Computed values

Crystal; Space group; Functional; Remark; Result; experiment
scheelite-type barium molybdate; -; PET-OMAD, harmonic, on a structure that the potential relaxed and DFT didn't; without LO-TO splitting; highest Γ-point phonon frequency 877 cm-1; highest zone-centre phonon = 892 cm⁻¹ (spontaneous Raman)
YAB (YAl3(BO3)4); R32; BLYP; -; "C33 247 GPa; C44 65.7 GPa; C66 94.4 GPa"; C33 = 270.9 GPa (295 K, ultrasonic pulse-echo), C44 = 74.9 GPa (295 K, ultrasonic pulse-echo)